* zinc-blende CdSe (space group F-43m), (110) surface, 11.0 Å film: GGA-PBEsol valence band maximum below the vacuum level 5.73 eV [measured: CdSe (wurtzite, P63mc): ionisation energy 6.62 eV ((110) face, photothreshold)]
* GaP (gallium(III) phosphide), (1 1 0)-oriented surface, 9.6 Å film: PBE0@PBE calculated band-gap energy 2.23 eV [measured: bulk GaP (cubic, F-43m): band gap 2.26 eV (300 K)]
* Ti₂CN (space group R3̄m, #166): PW91 density of electronic states g(E) within roughly 0.4 eV on either side of the Fermi level 0.319 states/eV per atom
* InOBr (space group Pmmn), S substituting for Br, 25% S: r2SCAN+D3(BJ) total spin moment m_s of the cell 0.999 μ_B, maximum local spin moment 0.543 μ_B
* rock-salt CaTe (space group Fm-3m), (110) surface, 6.7 Å film: HSE valence band maximum below the vacuum level 4.35 eV
* ZrNbF₆ (space group Fm3̄m, #225), neutral vacancy on the zirconium sublattice, 32-atom cell, from the pure elements: PET-MAD-S 1.6 (machine-learned potential) formation enthalpy 0.88 eV
* HfSn₃Ge₂Si₂O₁₆ (space group P1, #1): HSE06@PBE calculated band-gap energy 4.79 eV
* Cr₂CO(112̄0) (space group P6̄m2, #187), 6.8 Å film: GGA-PBE (remark: doubtful) electron work function 4.32 eV
* Ge₂SiN₄(0 1 0) (space group P2₁/m, #11), 7.6 Å film: HSE06@PBE valence band maximum below the vacuum level 6.73 eV
* Sc₈Al₇Au (space group Cmmm, #65), middle pair: CHGNet 0.3.0 (machine-learned potential) defect–defect interaction energy (negative if attractive) 0.020 eV
* WSeTe (space group P-3m1), sheet, 3 layers: HSE06@PBE calculated band-gap energy 1.17 eV
* CuPt-ordered In₀.₅Ga₀.₅Sb(112̄0), 8.9 Å film: DFT-LDA conduction band minimum below the vacuum level 4.12 eV
* Ta₂WMoP₄ (space group Amm2, #38): r²SCAN a 3.273 Å, b 6.490 Å, c 11.36 Å
* LuNiBi (space group I-4m2), Te substituting for Bi, under -1% of biaxial strain in the (001) plane, 1 in 8: GGA-PBEsol a 4.413 Å, c 6.327 Å, average distance from the dopant site to its 4 nearest neighbors 2.664 Å, volume change per atom -0.307 %
* KAg₂AsO₄(1 0 0) (space group I4̄2m, #121), 5.9 Å film: r²SCAN average nearest-neighbor distance ⟨d_NN⟩ 1.950 Å, distance between the top and bottom atomic planes of the slab 4.787 Å, shortest nearest-neighbor distance 1.690 Å
* EuAg₅ (space group P6/mmm, #191): MACE-MPA-0 (machine-learned potential) cell volume per atom 22.2 Å³ per atom [measured: volume 21.17 Å³/atom (diffraction)]
* Ga2O3, (0001) film, about 9 Å thick, with Lu for the outermost Ga: HSE06@PBE calculated band-gap energy 3.21 eV
* Hf3ZrS8, sheet: GLLB-SC (remark: doubtful) effective mass of electrons 0.52 m_0
* Sc₂InAl₃Mg₃O₁₂ (space group Cm, #8): GGA-PBEsol (remark: doubtful) hole effective mass (harmonic mean over directions) 2.391 m_0
* ordered HfS₀.₅Se₁.₅ (space group Pm, #6), sheet, 1 layer: DFT-LDA (remark: doubtful: it includes the strain energy of another functional's geometry) E_form -1.36 eV/atom
* ordered CdS₀.₇₅Se₀.₂₅ (space group Amm2, #38): MACE-MPA-0 (machine-learned potential) cell volume per atom 27.2 Å³ per atom
* Zr2Sn2S3Se5 (space group P1): PBE+D3(BJ) a 3.740 Å, b 6.467 Å, c 12.48 Å
* α-quartz silicon dioxide(0001) (space group P3₂21, #154), 7.3 Å film: r²SCAN conduction band minimum below the vacuum level 4.41 eV [measured: SiO2 (amorphous): electron affinity 0.9 eV (298 K)]
* tetragonal hafnia, neutral hafnium self-interstitial, 24-atom cell: GGA-PBE largest displacement of a host atom 0.204 Å